According to PBE, ordered W<sub>0.8</sub>Mo<sub>0.2</sub> (Fmmm) has an average volume per atom of 16.1 A^3/atom.
According to r2SCAN+D3(BJ), SrTiO<sub>3</sub> (P6<sub>3</sub>/mmc) (+1.2% biaxial strain in the (0001) plane) has an average volume per atom of 12.4 A^3/atom. Measurements on unstrained SrTiO3 (Pm-3m) find a volume of 11.85 Å³/atom (diffraction).
At the MACE-MPA-0 (machine-learned potential) level, HfMoCN (P3m1) (remark: doubtful: it relaxed to a cell whose proportions differ from the given one's by over 8%) shows an average volume per atom of 11.0 A^3/atom.
According to LDA, rock-salt TaC (Fm-3m) has an average volume per atom of 10.8 A^3/atom. Experimentally, it has a volume of 11.04 Å³/atom (diffraction).